aragonite (calcium carbonate) by DFT-r2SCAN -> mean Bader basin volume (Ca) 11.8 Å³, mean Bader basin volume (C) 2.7 Å³, mean Bader basin volume (O) 13.9 Å³
Y5ON4 in Immm by DFT-r2SCAN -> elastic constant (C44) 119 GPa, elastic constant (C55) 125 GPa, elastic constant (C66) 122 GPa
TiAsSe4 in C2/m by r2SCAN+rVV10 -> quadrupole coupling size (As) 27.7 MHz, highest NQR line (As) 14.3 MHz
Mg6Ag5 in Immm by DFT-r2SCAN -> plasma frequency 6.37 eV, rms Fermi velocity 9.62 ×10⁵ m/s, resistivity times mean free path 12.3 ×10⁻¹⁶ Ω m², lowest plasma frequency 5.82 eV, highest plasma frequency 6.73 eV, resistivity times mean free path along best axis 11.1 ×10⁻¹⁶ Ω m²
La2Ag3Zn4Ga in P-4m2 by DFT-r2SCAN -> mean Bader basin volume (La) 23.7 Å³, mean Bader basin volume (Ag) 23.1 Å³, mean Bader basin volume (Zn) 17.5 Å³, mean Bader basin volume (Ga) 20.3 Å³
C16H16N2O4 in P-1 by r2SCAN+rVV10 -> elastic constant (C24) 4.0 GPa, elastic constant (C25) -2.1 GPa, elastic constant (C26) -6.8 GPa, elastic constant (C34) 1.0 GPa, elastic constant (C35) 8.5 GPa, elastic constant (C36) 0.3 GPa
Sr8Au3In4N5 in Immm by DFT-r2SCAN -> mean Bader basin volume (Sr) 19.8 Å³, mean Bader basin volume (Au) 26.8 Å³, mean Bader basin volume (In) 37.6 Å³, mean Bader basin volume (N) 17.0 Å³
AcPdGa in P-6m2 by DFT-r2SCAN -> states at the Fermi level 0.67 per eV per atom
WMoO6 in P21/c by DFT-r2SCAN -> bulk modulus 47 GPa
RbGaMo2O8 in P-3m1 by r2SCAN shifted to the HSE06 gap -> refractive index at long wavelengths 1.83, electronic permittivity 3.36, refractive index at 589 nm 1.87, birefringence at long wavelengths 0.030, birefringence at 589 nm 0.032, Abbe number 31
CuPtGaO4 in Imma by DFT-r2SCAN -> computed least direct gap 0.67 eV, computed band gap with spin-orbit coupling 0.48 eV
WMo3Se4S4 in P3m1 by r2SCAN+rVV10 shifted to the HSE06 gap -> refractive index at 589 nm (across c) 4.87, refractive index at 589 nm (along c) 3.35
HfZr3Ge2 in Fmm2 by DFT-r2SCAN -> states at the Fermi level per eV per atom of its element (Hf 5d) 0.58, states at the Fermi level per eV per atom of its element (Zr 4d) 0.57, states at the Fermi level per eV per atom of its element (Ge 4s) 0.010, states at the Fermi level per eV per atom of its element (Ge 4p) 0.099
NaPtUS3 in Cmcm by DFT-r2SCAN -> net moment 0.00 μB per atom
AuAlSe2 in C2 by r2SCAN+rVV10 -> hole density of states mass 3.6 m_e, effective density of valence states at 300 K 1.7e+20 per cm³, distance to the next valence band 0.40 eV
BaSrNi4Sn2 in P-6m2 by DFT-r2SCAN -> electrons per atom (filled shells, Ba 5p) 6.0, band centre from the Fermi level (filled shells, Ba 5p) -13.95 eV, electrons per atom (filled shells, Ni 3d) 9.0, band centre from the Fermi level (filled shells, Ni 3d) -1.61 eV, electrons per atom (filled shells, Sn 5s) 1.5, band centre from the Fermi level (filled shells, Sn 5s) -8.14 eV
MoPt2 in I4/mmm by DFT-r2SCAN -> interband ε2 (3 eV) 22, interband ε2 (5 eV) 9.6
La8Ir3PdAu4 in R-3m by DFT-r2SCAN -> mean Bader basin volume (La) 22.8 Å³, mean Bader basin volume (Ir) 32.4 Å³, mean Bader basin volume (Pd) 30.9 Å³, mean Bader basin volume (Au) 34.9 Å³
BaNiSbH2 in P63/mmc by DFT-r2SCAN -> mean Bader basin volume (Ba) 25.1 Å³, mean Bader basin volume (Ni) 14.7 Å³, mean Bader basin volume (Sb) 31.4 Å³, mean Bader basin volume (H) 7.4 Å³
Sr2Cu3O2Se2 in I4/mmm by DFT-HSE06 -> sizes of the largest moments within atomic spheres (Cu) 0.67 μB [experimental value: ordered moment = 0.39 μB (for Cu, 1.7 K, powder neutron diffraction)]
KNaZnO2 in C2/c by DFT-r2SCAN -> hole mass (at 19° from c) 2.8 m_e, hole mass (along b) 3.9 m_e, hole mass (at 19° from the normal to the bc plane) 6.1 m_e
YFeNi4 in P-6m2 by DFT-r2SCAN -> plasma frequency 3.79 eV, rms Fermi velocity 3.20 ×10⁵ m/s, resistivity times mean free path 13.6 ×10⁻¹⁶ Ω m², lowest plasma frequency 3.66 eV, highest plasma frequency 4.03 eV, resistivity times mean free path along best axis 11.1 ×10⁻¹⁶ Ω m²
MgNpS3 in P21/m by r2SCAN shifted to the HSE06 gap -> refractive index at long wavelengths 2.95, electronic permittivity 8.69, refractive index at 589 nm 2.83, birefringence at long wavelengths 0.423, birefringence at 589 nm 0.495, onset of direct absorption at 1 per μm 1.24 eV
La2Rh5Cu5 in Pmmm by DFT-r2SCAN -> reflectance (450 nm) 56 %, reflectance (550 nm) 61 %, reflectance (633 nm) 64 %, reflectance (650 nm) 65 %